Computed values

| Compound | Symmetry | Case | Method | Remark | Highest-frequency Γ mode without LO–TO splitting [1/cm] | experiment |
|---|---|---|---|---|---|---|
| Ge1 Sc1 Te3 | P-31m, trigonal | cell parameters taken from ScSiTe3 | HSE06+D3(BJ) | without LO-TO splitting | 316 | - |
| Ga1 Mg4 Sn1 | P4/mmm, tetragonal | - | PET-OMAD-S (machine-learned potential) | without LO-TO splitting | 231 | - |
| Mn2AlB2 MAB phase | Cmmm, orthorhombic | - | r²SCAN | without LO-TO splitting | 920 | - |
| Ca3PbF8 | Pm-3m | -0.8% biaxial strain in the (001) plane | GGA-PBEsol | without LO-TO splitting | 395 | - |
| kotulskite (PdTe) | P63/mmc, hexagonal | +1% biaxial strain parallel to (0001) | DFT-LDA | without LO-TO splitting | 200 | - |
| La3Y3Zn3Mg2Al | Imm2 | - | MACE-MPA-0 (machine-learned potential) | without LO-TO splitting | 212 | - |
| Ga1 Pd1 Sc1 | Cmcm, orthorhombic | - | GGA-PBEsol | without LO-TO splitting | 243 | - |
| Ag5 Al1 | P4/mmm, tetragonal | -0.75% [100] uniaxial strain | HSE | without LO-TO splitting | 232 | - |
| NbMo2C | Cmcm | on the lattice of NbV2C | r²SCAN | without LO-TO splitting | 629 | - |
| As1 Pd2 Si1 Sr1 | I4mm, tetragonal | - | SevenNet-0 (machine-learned potential) | without LO-TO splitting | 309 | - |
| ordered Hg0.5Zn0.5Se | P-4m2, tetragonal | - | PET-MAD-S 1.6+D3(BJ) (machine-learned potential) | without LO-TO splitting | 208 | - |
| As1 Cl1 Mg2 | P4/mmm, tetragonal | - | vdW-DF2 | without LO-TO splitting | 260 | - |
| Cd3 O5 Sr2 | Cmmm, orthorhombic | - | GGA-PBEsol | without LO-TO splitting | 557 | - |
| Cl1 P3 | Cmc21, orthorhombic | - | DFT-LDA | without LO-TO splitting | 470 | - |
| B1 F1 S1 | P21/m, monoclinic | - | vdW-DF3-opt1 | without LO-TO splitting | 1227 | - |
| Li1 Mo1 Ta2 | P4/mmm, tetragonal | - | HSE | without LO-TO splitting | 485 | - |
| O2 Se1 | C2/c, monoclinic | - | optPBE-vdW | without LO-TO splitting | 698 | - |
| NiB | Cmcm | - | r²SCAN | without LO-TO splitting | 799 | - |
| hexagonal La2O3 | - | - | GGA-PBEsol | without LO-TO splitting | 438 | highest zone-centre phonon = 408 cm⁻¹ (single crystal, Raman spectroscopy) |
| K5H4Br | Immm | - | GGA-PBEsol | without LO-TO splitting | 705 | - |
| Ga1 In1 O7 Zn4 | P63/mmc, hexagonal | -1.2% biaxial strain parallel to (11-20) | GGA-PBEsol | without LO-TO splitting | 632 | - |
| Al2 Ni1 Pt1 | P4/mmm, tetragonal | - | SevenNet-l3i5 (machine-learned potential) | doubtful: it relaxed to a cell whose proportions differ from the given one's by over 8%; without LO-TO splitting | 336 | - |
| Ag1 C1 N1 O1 | Cmcm, orthorhombic | +1.6% biaxial strain parallel to (010) | r²SCAN+D3(BJ) | without LO-TO splitting | 2174 | - |
| Cd1 Pt5 | P4/mmm, tetragonal | - | HSE | without LO-TO splitting | 188 | - |
| Br1 Na1 | P42/mnm, tetragonal | - | GGA-PBEsol | without LO-TO splitting | 186 | Br1 Na1 (Fm-3m): highest zone-centre phonon = 135 cm⁻¹ (film, far-infrared transmission) |
| Ba2TlSbO6 | I4/m | at 12 GPa | r²SCAN | without LO-TO splitting | 793 | - |
| Ni3 S1 | Cmcm, orthorhombic | +4.5% biaxial strain parallel to (001) | r²SCAN | without LO-TO splitting | 411 | - |
| beta-NaFeO2-type MgSiN2 | - | +1.5% biaxial strain parallel to (100) | r²SCAN | without LO-TO splitting | 944 | unstrained MgSiN2 (wurtzite-derived orthorhombic, Pna21): highest zone-centre phonon = 1026 cm⁻¹ (powder, Raman) |
| Pt1 Sr1 Te1 | I41md, tetragonal | - | GGA-PBEsol | without LO-TO splitting | 181 | - |
| KMgCuS2 | P2/c | - | HSE | without LO-TO splitting | 407 | - |
| B1 Cu2 Ga1 Se4 | I-4, tetragonal | - | SevenNet-l3i5+D3(BJ) (machine-learned potential) | without LO-TO splitting | 548 | - |
| PtAl6 | C2/m | - | MACE-MPA-0 (machine-learned potential) | without LO-TO splitting | 316 | - |